Simulation summary

Within HSEsol, CdMn2O4 [Fddd] is found to have a computed minimum direct band gap of 2.926 eV and a largest local spin magnetic moment μ_spin of 3.760 μB.

Within r2SCAN+rVV10, a two-dimensional crystal of LiAlCl4 is found to have a computed E_gap of 5.33 eV.

TiVMoN3 [P3m1] (under 1.5 GPa) was studied in PBE, where its volumetric change equals -0.483 %.

KLaTa2O6 [P4/mmm] was studied in WC, where its DOS near EF (about ±0.2 eV) equals 0.282 states/eV per atom.

YTaCu2Si4 [P4mm] ((110) plane strained biaxially by +2.4%, remaining dimensions unchanged) was studied in PBEsol, where its ⟨dNN⟩ equals 2.534 Å, its min. Cu–1NN distance equals 2.372 Å and its first-shell Cu bond distance (max.) equals 2.634 Å.

In2HfTaSi2 [P-3m1] (with the lattice vectors of In2HfZrSi2) was studied in PBE, where its DOS near EF (about ±0.2 eV) equals 0.609 states/eV per atom.

TmAg2B2C [I4/mmm] was studied in PBE, where its E_form equals -0.03 eV/atom.

Ru5Cu2Al3 [P2/m] was studied in rSCAN, where its DOS near EF (about ±0.2 eV) equals 0.995 states/eV per atom.

TaPdGe [P-62m] was studied in PBEsol (remark: doubtful: it includes the strain energy of another functional's geometry), where its E_form equals -0.38 eV/atom.

SiSn [P63mc] was studied in PET-MAD-S 1.6 (machine-learned potential), where its cell volume per atom equals 27.4 Å³/atom.

Within PBE0@PBE, Bi2TaNbO8 [Pm] (under uniaxial strain of -3% in the [100] direction) is found to have a computed minimum direct band gap of 4.637 eV.

Y2ScInN4 [R3m] (biaxially strained by -1.5% in the (0001) plane) was studied in PBE, where its lattice parameter a equals 3.336 Å, its unit-cell parameter c equals 32.86 Å, its volumetric mass density equals 6.191 g/cm^3, its ⟨dNN⟩ equals 2.342 Å, its min. In–1NN distance equals 2.349 Å and its first-shell In bond distance (max.) equals 2.376 Å.

Within PBEsol, ZnSiN2 [P-6m2] is found to have a cell volume per atom of 10.0 Å³/atom.

Y2ScGaN4 [R-3m] was studied in r2SCAN, where its CBM effective mass equals 0.35 m_e.

TaReAl10 [P312] was studied in PBE, where its DOS near EF (about ±0.4 eV) equals 0.206 states/eV per atom.

Within PBE, ScZrCo2In [Cmmm] is found to have a cell volume per atom of 17.1 Å³/atom.

Within PBEsol, Ru2PtNi [P-6m2] is found to have a c-axis resistivity–mean free path product of 7.572 10⁻¹⁶ Ω m².

Within PBEsol, Pb2SiSe4 [P21/c] (+1.5% biaxial strain in the (001) plane, other dimensions held) (remark: doubtful: the result may have an error that comes from the set-up or the analysis) is found to have a CBM effective mass of 0.53 m_e.

LiPdAl2 [Fm-3m] was studied in PET-OMAD-S (machine-learned potential), where its cell volume per atom equals 13.8 Å³/atom. As measured, LiPdAl2 (Fm-3m) has a volume of 13.81 Å³/atom (diffraction).

Within MACE-MPA-0+D3(BJ) (machine-learned potential), B2NP [P-6m2] is found to have a bulk modulus of 121 GPa.

VWSSe3 [P3m1] (biaxially strained by +1% in the (0001) plane) was studied in PBE, where its computed E_gap equals 0.00 eV.

InGaAlSb3 [Imm2] (under uniaxial strain of -0.5% in the [001] direction) was studied in PBEsol, where its lattice parameter a equals 4.442 Å, its lattice parameter b equals 4.449 Å, its unit-cell parameter c equals 18.60 Å, its volumetric mass density equals 5.210 g/cm^3, its ⟨dNN⟩ equals 2.688 Å and its min. Ga–1NN distance equals 2.663 Å.

ZnSnPAs [Pmm2] (under uniaxial strain of +0.5% in the [010] direction) was studied in PET-OMat-S (machine-learned potential), where its cell volume per atom equals 24.8 Å³/atom.

PtCo2Ni [P3m1] (-2.4% uniaxial strain along [1-100], other dimensions held) was studied in PBEsol (remark: doubtful), where its ΔE vs. the undeformed cell equals 9.737 meV atom⁻¹.